t-zirconium(IV) oxide by DFT (PBEsol) => volume 11.1 Å³ per atom [lab value: volume 11.16 Å³/atom (diffraction)]
GaSb (gallium(III) antimonide), (110) slab, 10.8 Å film by DFT (PBEsol) => ionization potential 4.50 eV [lab value: ionisation energy 4.76 eV (single crystal, (110) face, photoelectric threshold)]